{"compound": "Zr2SnH3", "space_group": "P-3m1", "method": "r²SCAN", "volume [Å³/atom]": 12.9}
{"compound": "MgPdAg4Zn4", "space_group": "R-3m", "method": "r²SCAN", "volume [Å³/atom]": 15.6}
{"compound": "tetragonal CsLaBe₄N₄", "space_group": "#125", "method": "r²SCAN+rVV10", "volume [Å³/atom]": 13.7}
{"compound": "Ba2RhTaO6", "space_group": "P-3m1", "method": "r²SCAN", "volume [Å³/atom]": 15.1}
{"compound": "orthorhombic LaLuSeS₂", "space_group": "#62", "method": "r²SCAN", "volume [Å³/atom]": 25.0}
{"compound": "tetragonal TiNi₆Si", "space_group": "#123", "method": "r²SCAN", "volume [Å³/atom]": 10.9}
{"compound": "tetragonal ordered ZnTe₀.₂Se₀.₈", "space_group": "#82", "method": "r²SCAN+rVV10", "volume [Å³/atom]": 23.5}
{"compound": "monoclinic Cu₂As₄S₃Cl₂", "space_group": "#11", "method": "r²SCAN+rVV10", "volume [Å³/atom]": 22.1}
{"compound": "orthorhombic Cu₃I₂Br", "space_group": "#44", "method": "r²SCAN", "volume [Å³/atom]": 25.7}
{"compound": "cubic Pt₂CuGa", "space_group": "#225", "method": "GGA-PBE", "volume [Å³/atom]": 14.4}
{"compound": "rhombohedral CuAlGe", "space_group": "#166", "method": "r²SCAN", "volume [Å³/atom]": 16.1}
{"compound": "rhombohedral HeZr₈C₄", "space_group": "#166", "method": "r²SCAN", "volume [Å³/atom]": 16.4}
{"compound": "tetragonal TiSnO₃", "space_group": "#87", "method": "r²SCAN", "volume [Å³/atom]": 14.4}
{"compound": "DyMgPd", "space_group": "P-62m", "method": "r²SCAN", "volume [Å³/atom]": 21.4}
{"compound": "rhombohedral CsRbO", "space_group": "#166", "method": "rev-vdW-DF2", "volume [Å³/atom]": 31.4}
{"compound": "tetragonal Tl₄OF₂", "space_group": "#121", "method": "vdW-DF-cx", "volume [Å³/atom]": 24.9}
{"compound": "tetragonal TlZnGaS₄", "space_group": "#82", "method": "r²SCAN+rVV10", "volume [Å³/atom]": 22.4}
{"compound": "CsLiMoO4", "space_group": "F-43m", "method": "r²SCAN", "volume [Å³/atom]": 22.3}
{"compound": "cubic Ba₂PdAg", "space_group": "#225", "method": "r²SCAN+rVV10", "volume [Å³/atom]": 30.1}
{"compound": "orthorhombic ThNi₃Al₂", "space_group": "#65", "method": "r²SCAN+rVV10", "volume [Å³/atom]": 15.3}
{"compound": "tetragonal Zr₉Ni₁₁", "space_group": "#87", "method": "r²SCAN", "volume [Å³/atom]": 15.9, "expt.": "volume = 16.13 Å³/atom (diffraction)"}
{"compound": "PtPb", "space_group": "P6/mmm", "method": "r²SCAN", "volume [Å³/atom]": 23.6, "expt.": "PtPb (P63/mmc): volume = 21.49 Å³/atom (diffraction)"}
{"compound": "LaIrAgGe2", "space_group": "P4/nmm", "method": "r²SCAN", "volume [Å³/atom]": 20.0}
{"compound": "orthorhombic Ca₂MgSb₂", "space_group": "#62", "method": "r²SCAN+rVV10", "volume [Å³/atom]": 29.4}